Calculated properties

| Formula | Symmetry | experiment | Theory | Remark | top zone-centre optical mode [cm^-1] |
|---|---|---|---|---|---|
| hexagonal CuKSe | P63/mmc | - | DFT (r2SCAN) | without LO-TO splitting | 189 |
| cubic C3Sc4 | I-43d | - | DFT (r2SCAN) | without LO-TO splitting | 604 |
| perovskite barium stannate | - | highest zone-centre phonon = 723 cm⁻¹ (cubic perovskite, single crystal, LO3 mode, flux-grown, far-IR spectroscopy) | DFT (r2SCAN) | without LO-TO splitting | 615 |
| Ge3As2P | C2/m | - | r²SCAN+rVV10 | without LO-TO splitting | 370 |
| trigonal Cl6HgKRh | P-31c | - | r²SCAN+rVV10 | has imaginary modes; without LO-TO splitting | 333 |
| double perovskite Cl6Cs2NaTb | - | - | r²SCAN+rVV10 | without LO-TO splitting | 298 |
| hexagonal B3Ba7BrO13Si | P63mc | - | DFT (r2SCAN) | has imaginary modes; without LO-TO splitting | 1286 |
| Dy(OH)2Cl | P21/m | - | r²SCAN+rVV10 | without LO-TO splitting | 3714 |
| alpha-molybdenum diboride | P6/mmm | - | DFT (r2SCAN) | has imaginary modes; without LO-TO splitting | 859 |
| orthorhombic Ca3Pd | Pnma | - | DFT (r2SCAN) | without LO-TO splitting | 209 |
| SrO | P63/mmc | SrO (Fm-3m): highest zone-centre phonon = 227 cm⁻¹ (infrared dielectric response) | DFT (r2SCAN) | without LO-TO splitting | 478 |
| monoclinic Ag2GeHgS2Se2 | C2 | - | r²SCAN+rVV10 | without LO-TO splitting | 376 |
| orthorhombic Br3KMn | Pnma | - | r²SCAN+U+rVV10 | without LO-TO splitting | 226 |
| anti-Ruddlesden-Popper OSb2Sr4 | - | - | r²SCAN+rVV10 | has imaginary modes; without LO-TO splitting | 308 |
| Sr2FeO4 | I4/mmm | - | r²SCAN+U | has imaginary modes; without LO-TO splitting | 563 |
| monoclinic Ba6S5Se | C2/m | - | r²SCAN+rVV10 | without LO-TO splitting | 221 |
| monoclinic CuO12P3Th2 | C2/c | - | DFT (r2SCAN) | without LO-TO splitting | 1208 |
| Fe2VSe4 | C2/m | - | r²SCAN+rVV10 | has imaginary modes; without LO-TO splitting | 247 |
| tetragonal CuFe2InSe4 | I-42m | - | r²SCAN+U | without LO-TO splitting | 225 |
| NASICON sodium titanium phosphate | - | - | DFT (r2SCAN) | without LO-TO splitting | 1217 |
| trigonal CrF6InV | P312 | - | r²SCAN+U | without LO-TO splitting | 494 |
| trigonal InS3Si | P-31m | - | r²SCAN+rVV10 | without LO-TO splitting | 589 |
| NbSbO4 | Pna21 | - | DFT (r2SCAN) | without LO-TO splitting | 899 |
| pyrochlore cadmium pyroantimonate | - | - | DFT (r2SCAN) | without LO-TO splitting | 831 |